DFT results

1. CdMgS$_2$ (space group I$\bar{4}$2d, no. 122): DFT-PBEsol mean atomic volume 23.6 Å³ per atom
2. AlRhZrCa (space group F$\bar{4}$3m, no. 216): vdW-DF-cx calculated VBM–CBM gap 0.99 eV
3. NiAs-type ScTe, ε_[1$\bar{1}$00] = +2%, uniaxial: DFT-PBEsol (remark: without LO-TO splitting) highest optical phonon frequency at Γ 226 cm⁻¹
4. BiTlF$_4$ (space group R$\bar{3}$m, no. 166): DFT-HSE06 calculated lowest direct band-gap energy E$_{dir}$ 5.060 eV
5. Zn$_3$HgSeTe$_3$ (space group Pmm2, no. 25): HISS+SOC (remark: without LO-TO splitting) highest optical phonon frequency at Γ 198 cm⁻¹
6. ZrBaN$_2$ (space group P4/nmm, no. 129): DFT-PBEsol calculated VBM–CBM gap 0.93 eV; vs measured: band gap = 1.97 eV (polycrystal, optical absorption edge)
7. marcasite FeTe$_2$ (space group Pnnm, no. 58), under an applied pressure of 4.5 GPa: DFT-PBEsol (remark: without LO-TO splitting) highest optical phonon frequency at Γ 295 cm⁻¹
8. TiAg2In (space group P4mm): PET-OMAD-S (machine-learned potential) G$_{Hill}$ 37.61 GPa, Young's modulus (Voigt–Reuss–Hill average) 100.7 GPa, single-crystal elastic constant C11 145.5 GPa, single-crystal elastic constant C12 75.58 GPa, single-crystal elastic constant C13 91.17 GPa, single-crystal elastic constant C33 128.4 GPa